Calculated properties

PBEsol gives PdCo3 in Cmmm a theoretical band-gap energy of 0.00 eV.
PET-OMat-S (machine-learned potential) gives HfGe4SiN8 in C2/m a lowest optical phonon frequency at Γ (imaginary shown as negative) of 80.16 cm^-1.
PBE gives Na2LiClBr2 in P3m1 (-1% biaxial strain in the (0001) plane) a lattice parameter a of 4.016 Å, a unit-cell parameter c of 10.10 Å, a crystal density of 2.921 g/cc, an average nearest-neighbor distance of 2.825 Å, a shortest Cl–neighbor distance in the first coordination shell of 2.726 Å and a maximum first-shell Cl–neighbour separation r_max of 2.840 Å.
rigid-ion Morse (force field) gives Ba2ZrTiO6 in Fm-3m (-1% uniaxial strain along [111]) a strain-induced change in total energy of 1.129 meV atom⁻¹ and a uniaxial stress σ (positive in tension) of -2.644 GPa.
rigid-ion Morse (force field) gives TiSiO4 in P2 (-1.2% uniaxial strain along [010]) an average volume per atom of 16.2 Å³ per atom.
PBE predicts that MoCu in R-3m has a ΔHf of 0.36 eV per atom.
PBEsol predicts that V2WRe in Fm-3m has an average volume per atom of 13.8 Å³ per atom.
PBE gives VZn3 in Pm-3m an electronic density of states near the Fermi level (within about 0.2 eV) of 0.499 states/eV per atom, an avg. Fermi velocity vF of 3.611 10⁵ m/s, a shear modulus (VRH average) of 67.35 GPa, a Hill Young's modulus EH of 170.2 GPa, an elastic constant C11 of 179.7 GPa and an elastic constant C12 of 90.08 GPa.
CHGNet 0.3.0 (machine-learned potential) predicts that lonsdaleite Si (+1.2% uniaxial strain along [1-100]) has a strain-induced change in total energy of 0.886 meV atom⁻¹ and a uniaxial stress σ (positive in tension) of 1.071 GPa.
r2SCAN gives W7Mo in P-4m2 (-1% uniaxial strain along [110]) (remark: doubtful) an electronic density of states near the Fermi level (within about 0.2 eV) of 0.349 states/eV per atom.
PBEsol gives MgCdGa4O8 in F-43m (+1% uniaxial strain along [110]) a crystal density of 5.837 g/cc, an average nearest-neighbor distance of 2.007 Å, a shortest Cd–neighbor distance in the first coordination shell of 2.107 Å, a maximum first-shell Cd–neighbour separation r_max of 2.107 Å and an average Poisson strain of -0.329 %.
PET-OMAD-S (machine-learned potential) gives La2PbS4 in I-42d (-0.8% biaxial strain in the (110) plane) a strain-induced change in total energy of 0.859 meV atom⁻¹ and an avg. in-plane stress (+ = tension) of -0.725 GPa.
PET-MAD-S 1.6 (machine-learned potential) predicts that B3N2P in Imm2 (remark: without LO-TO splitting) has an ω_max(Γ) of 1043 cm^-1.
GFN1-xTB (tight binding) gives wurtzite CuCl in P63mc (+0.8% uniaxial strain along [1-100]) an electron effective mass of 0.40 mₑ. In the lab, unstrained CuCl (cubic (Td), F-43m) shows an electron mass of 0.4 m_e (single crystal).
PBEsol predicts that HfZr3Se8 in P-43m has an average volume per atom of 23.1 Å³ per atom.
PBEsol gives CuPt-ordered InGaSb2 (-1.5% biaxial strain in the (0001) plane) a theoretical band-gap energy of 0.00 eV. Experiment gives unstrained Ga0.5In0.5Sb (alloy, F-43m) a band gap of 0.34 eV.
PBE gives LiBeBi in P63/mmc (remark: doubtful) an electron effective mass of 0.33 mₑ.
LDA gives MnCdSeTe in P3m1 an electronic density of states near the Fermi level (within about 0.2 eV) of 0.474 states/eV per atom, an avg. Fermi velocity vF of 3.015 10⁵ m/s, a near-EF spin polarization of -15.72 % and a largest local spin magnetic moment μ_spin of 4.082 μ_B.
PBEsol gives Bi2FeAlO6 in R3 (-1.5% uniaxial strain along [0001]) (remark: not the ground state) an average volume per atom of 11.6 Å³ per atom.
SevenNet-l3i5+D3(BJ) (machine-learned potential) gives Ru2GeSi in P21 (-1% biaxial strain in the (001) plane) a strain-induced change in total energy of 1.126 meV atom⁻¹ and an avg. in-plane stress (+ = tension) of -1.352 GPa.
PBE+D3(BJ) gives WSSe in P-3m1 (-1.5% biaxial strain in the (0001) plane) an average volume per atom of 18.2 Å³ per atom.
PBEsol predicts that an atomically thin sheet of GaS (+0.75% uniaxial strain in its plane, at right angles to a shortest lattice vector) has an E_vac − E_CBM of 3.80 eV.
GFN1-xTB (tight binding) predicts that NbWS2Se2 in P3m1 (+3% biaxial strain in the (0001) plane) has an electronic density of states near the Fermi level (within about 0.2 eV) of 0.814 states/eV per atom, a strain-induced change in total energy of 16.26 meV atom⁻¹ and an avg. in-plane stress (+ = tension) of 4.583 GPa.
r2SCAN gives NbWCO in Pmma a crystal density of 11.41 g/cc, an average nearest-neighbor distance of 2.114 Å, a lattice parameter a of 5.636 Å, a unit cell dimension b of 3.024 Å, a unit-cell parameter c of 5.207 Å and a mean distance between the oxygen site and the 6 closest atoms of 2.312 Å.
GFN1-xTB (tight binding) gives In3Ga4P7 in R3m an average volume per atom of 23.8 Å³ per atom.
PET-OMAD-S+D3(BJ) (machine-learned potential) predicts that 6H-CdI2 in P-3m1 (+3% biaxial strain in the (0001) plane, other dimensions held) has a strain-induced change in total energy of 10.52 meV atom⁻¹ and an avg. in-plane stress (+ = tension) of 1.644 GPa.
PET-OMAD-S (machine-learned potential) predicts that wurtzite SiGe in P63mc has a bulk modulus B0 of 77 GPa.
PBE gives BiScO3 in R3c a ΔHf of -2.37 eV per atom.
PBEsol+D3(BJ) predicts that MgZn2O3 in Cmc21 has an electron effective mass of 0.23 mₑ.
PBE predicts that α-quartz SiO2 in P3221 (-1.5% biaxial strain in the (0001) plane) has an average volume per atom of 12.3 Å³ per atom. As measured, unstrained SiO2 (P3221) has a volume of 12.56 Å³/atom (298 K, diffraction).
PBEsol predicts that SnSi3Ge4 in Amm2 (+1.2% uniaxial strain along [010]) has a maximum first-shell Ge–neighbour separation r_max of 2.588 Å and an average Poisson strain of -0.264 %.
PBEsol predicts that Cs2GeCl6 in Fm-3m (-1.5% biaxial strain in the (001) plane) (remark: without LO-TO splitting) has an ω_max(Γ) of 296 cm^-1.